Computed values

tetragonal KN3 (space group I4/mcm), on the r2SCAN structure by r2SCAN with independent particles and HSE06's gap, at long wavelengths → refractive index (RI) 1.74, birefringence 0.415 [experimental value: size of the birefringence = 0.14 (at 589 nm, approximate value)]
Hf₃Si₂ (space group P4/mbm, No. 127) by GGA-PBEsol → volume 17.6 Å^3/atom
filled skutterudite CeFe4P12 (space group Im-3) by HSE → spin moment at the Ce site 0.84 Bohr magnetons
lacunar spinel AlS₈V₄ (space group F4̄3m, No. 216) by PBE0 → volume 18.4 Å^3/atom
silver by revPBE+D3 → longitudinal sound speed 3.96 km s⁻¹, transverse sound velocity 1.91 km s⁻¹, θ_Debye 247 K [experimental value: longitudinal speed of sound = 3.78 km/s, transverse speed of sound = 1.677 km/s (298 K), Debye temperature = 216 K (from elastic constants, from sound velocities)]
NaP₂S₆Sm (space group P2₁/c, No. 14) by r2SCAN+D3 → E_f -1.12 eV atom⁻¹
NaInSe2 (space group R-3m) by PBE0 → volume 24.1 Å^3/atom [experimental value: volume = 23.79 Å³/atom (diffraction)]
inyoite (CaB₃O₃(OH)₅·4H₂O) by r2SCAN+rVV10 → E_f -1.67 eV atom⁻¹
kagome metal Bi₅CsTi₃ by optB86b-vdW → lattice parameter along the a axis 5.781 Å, c-axis length 9.365 Å
orthorhombic aluminum tungstate by r2SCAN+D4 (remark: the highest of several in any direction) → LO phonon frequency at Γ 1065 cm-1
B31 nickel monosilicide by GGA-PBE → volume 12.2 Å^3/atom [experimental value: volume = 12.15 Å³/atom (diffraction)]
CTGS (space group P321, No. 150) by HSE → E_f -2.77 eV atom⁻¹